r²SCAN run on BaAgIn6 (P4/mmm) finished: V/N = 28 Å3/atom
r²SCAN run on Cu2HfSe5Sr2 (C2/m) finished: V/N = 23 Å3/atom
HSEsol run on CsLuRb2Te3 (C2/m) finished: V/N = 48 Å3/atom
r²SCAN+rVV10 run on In4Sb3P (P-43m) finished: V/N = 32 Å3/atom
r²SCAN+rVV10 run on BaHgS2 (Pmc2_1) finished: V/N = 28 Å3/atom [lab value: volume = 27.86 Å³/atom (296 K, diffraction)]
r²SCAN run on Cd3Ti4 (I4/mmm) finished: V/N = 18 Å3/atom
vdW-DF-cx run on InSiTe3 (P-31m) finished: V/N = 30 Å3/atom
r²SCANh run on LuO3Pr perovskite finished: V/N = 14 Å3/atom
r²SCAN+U run on Mg3Nb6O11 (P-3m1) finished: V/N = 12 Å3/atom [lab value: volume = 11.80 Å³/atom (diffraction)]
rev-vdW-DF2 run on Ag2HgSI2 (Cmc21) finished: V/N = 31 Å3/atom [lab value: volume = 30.60 Å³/atom (diffraction)]
r²SCAN+rVV10 run on AlAsSeZn (Pmn2_1) finished: V/N = 23 Å3/atom
r²SCAN run on CdCsNdTe3 (Cmcm) finished: V/N = 40 Å3/atom [lab value: volume = 38.20 Å³/atom (293 K, diffraction)]